Simulation summary

HSE06 hybrid DFT predicts that CaSnO$_3$ (R$\bar{3}$) (-2% strain applied along the [11$\bar{2}$0] axis) has a calculated band gap of 4.89 eV. Experimentally, unstrained CaSnO3 (R-3) has a band gap of 4.4 eV (powder, optical absorption). GGA-PBEsol gives TiBiSe$_2$ (P$\bar{6}$m2) a total magnetic moment per atom of 0.09 Bohr magnetons per atom.